* paraelectric SbSI: r2SCAN0 a 8.856 Å, b-axis length 4.090 Å, c lattice constant 10.452 Å [experimental value: a = 8.52, b = 4.1, c = 10.13 Å (diffraction, on the paper's own axes)]
* alpha-Bi₂O₃, on the r2SCAN structure: an optimally tuned hybrid with spin-orbit coupling computed E_g^dir 3.43 eV [experimental value: Bi2O3 (β, tetragonal, P-421c): band gap = 2.58 eV]
* A15 V₃Si (Pm3̄n): BLYP isotropic modulus of rigidity 32.4 GPa, polycrystalline Young's modulus E 91.7 GPa, isotropic Poisson's ratio 0.414, elastic constant C11 199 GPa, elastic constant C12 166 GPa, elastic constant C13 166 GPa [experimental value: Young's modulus = 213 GPa (ultrasonic), Poisson's ratio = 0.298, C11 = 233.6 GPa (single crystal, 77 K, ultrasonic), C12 = 151 GPa (A15, single crystal, 77 K)]
* YVO₄ (I4₁/amd), on the r2SCAN structure: CAM-B3LYP computed E_g 7.6 eV [experimental value: band gap = 3.5 eV (host of activated phosphor)]